A (101)-cut slab of RbIF (ca. 8 Å thick, in the ordered crystal's own setting) was studied in HLE17, where its EA equals 3.70 eV.
The (010) surface of TiSnS4 [P21/c] (9.2 Å film) was studied in HISS, where its ionization energy equals 6.16 eV.
Within BEEF-vdW, a (112̄0)-oriented hexagonal TiNbMo₂N₄ surface [P6̄m2] (4.3 Å thick) (remark: doubtful: it includes the strain energy of another functional's geometry) is found to have a surface formation energy of 2.57 J/m^2.
orthorhombic ordered Zr₀.₅Ti₁.₅Ge [Fmm2] was studied in HSE06, where its calculated Eg equals 0.00 eV.
orthorhombic VCr₂Pt₈ [Immm] was studied in HSE06, where its calculated Eg equals 0.00 eV.
The neutral V_{Se} defect in a sheet of HgSe (Hg-rich case, periodic cell with 32 atoms) was studied in HSE06, where its defect formation enthalpy ΔHf equals 0.81 eV.
Within GGA-PBEsol, the neutral V_{Ni} defect in cubic NbIrNi₄ [F4̄3m] (24-atom supercell) is found to have an average outward breathing displacement of the defect's nearest neighbours of -0.100 Å and a largest host-atom relaxation distance of 0.117 Å.
Within HSE06, triclinic Cu₈Te₃SeS₄ [P1] is found to have a calculated Eg of 0.00 eV.
Within LDA, rhombohedral Ge₃Te₄ [R3̄m] (remark: doubtful) is found to have an average DOS within approximately ±0.2 eV of the Fermi level of 0.544 states/eV per atom.
Within r²SCAN, the neutral V_{Fe} defect (site 3 of 6) in orthorhombic MnFe₁₄Co [Cmmm] (32-atom cell, μi = μi(pure element)) (remark: doubtful) is found to have a defect formation enthalpy ΔHf of 1.86 eV.
Bi substituting for Sb in Hf5GaSb3 [P63/mcm] (1 in 12) was studied in optB88-vdW (remark: doubtful: it includes the strain energy of another functional's geometry), where its energy of substitution equals 0.90 eV.
A sheet of UO2F2 [R-3m] (2 layers) was studied in rVV10+SOC, where its cleavage energy equals 0.26 J/m^2.
Within r²SCAN, the neutral Zrᵢ defect in orthorhombic Zr₂TiRh₃ [Immm] (36-atom supercell) is found to have an average DOS within approximately ±0.4 eV of the Fermi level of 0.579 states/eV per atom.
Within HSE06, a (112̄0)-oriented rhombohedral MgYAu₄Zn₂ surface [R3̄m] (11.2 Å thick) (remark: doubtful) is found to have an average DOS within approximately ±0.2 eV of the Fermi level of 0.417 states/eV per atom.
a (010)-oriented monoclinic Mn₃ReO₆ surface [P2₁/c] (5.2 Å thick) was studied in HSE06 (remark: not the ground state), where its EA equals 4.03 eV.
Within GGA-PBEsol, rhombohedral LaPtPdIn [R3m] is found to have a lowest zone-center optical phonon frequency (negative if imaginary) of 72.57 cm-1.
Within HSE06, the Pb_{Si} defect (site 2 of 2) in kyanite (Al₂SiO₅) [P1̄] (site fraction 1/4) is found to have a unit cell dimension a of 5.625 Å, a b-axis length of 7.271 Å, a cell length c of 8.025 Å, an average bond length at the dopant site (4 nearest neighbors) of 1.981 Å and a ΔV_atom/V_atom of 5.183 %.
Within rev-vdW-DF2, the (100) surface of CaPt2GaSi [P4/nmm] (4.1 Å film) (remark: doubtful) is found to have an average DOS within approximately ±0.2 eV of the Fermi level of 0.539 states/eV per atom.
monoclinic ordered Zr₀.₆Ti₀.₄S₂ [C2/m] was studied in LDA, where its calculated Eg equals 0.26 eV.
Within HISS, a (112̄0)-oriented trigonal Ru₃Pt₂Ni surface [P3m1] (6.8 Å thick) is found to have an average DOS within approximately ±0.2 eV of the Fermi level of 0.701 states/eV per atom.
Within HSE06, AgCuF6 [P312] is found to have a calculated largest energy gap near the Fermi level of 2.269 eV, a calculated ε(lowest unoccupied) − ε(highest occupied) of 2.269 eV and a maximum local spin moment of 1.252 μ_B.
a (101)-oriented tetragonal Ti₂Ge surface [I4/mcm] (7.8 Å thick) was studied in LDA, where its average DOS within approximately ±0.2 eV of the Fermi level equals 1.003 states/eV per atom.
The (100) surface of BaIn2Te4 [I422] (12.7 Å film) was studied in r2SCAN+D3(BJ)-ATM, where its calculated Eg equals 1.59 eV.
The (110) surface of LaIr2Al3 [Cmcm] (18.5 Å film) was studied in HSE12, where its calculated Eg equals 0.00 eV.
Within r²SCAN, wurtzite SiGe [P63mc] is found to have a volume per atom of 21.3 Å³/atom.
Within r²SCAN, the Mg_{Al} defect in B2 NiAl (site fraction 1/16) is found to have an average DOS within approximately ±0.4 eV of the Fermi level of 0.441 states/eV per atom.
monoclinic Ag₂PdO₂ [C2/m] was studied in HSE06, where its E_f equals -0.19 eV/atom.
Within MACE-MPA-0 (machine-learned potential), tetragonal PbCu₂O₂ [I4₁/amd] is found to have a volume per atom of 15.4 Å³/atom. In the lab, PbCu2O2 (C2/c) shows a volume of 15.08 Å³/atom (diffraction).
The neutral V_{Zn} defect (site 2 of 3) in triclinic Mg₄CdZn₃O₈ [P1] (32-atom supercell) was studied in r²SCAN, where its total magnetic moment per cell equals 2 μ_B and its maximum local spin moment equals 0.382 μ_B.
Within r²SCAN, a (100)-oriented tetragonal PdNiP surface [P4/nmm] (10.7 Å thick) is found to have an average DOS within approximately ±0.2 eV of the Fermi level of 0.365 states/eV per atom.
Within HSE06, the (10-10) surface of YbFe2 [P63/mmc] (4.3 Å film) is found to have a calculated Eg of 0.00 eV.
Within WC, the Se_{Cl} defect in trigonal LiBaInCl₆ [P312] (16.7% Se-doped) is found to have a total magnetic moment per cell of 1 μ_B and a maximum local spin moment of 0.512 μ_B.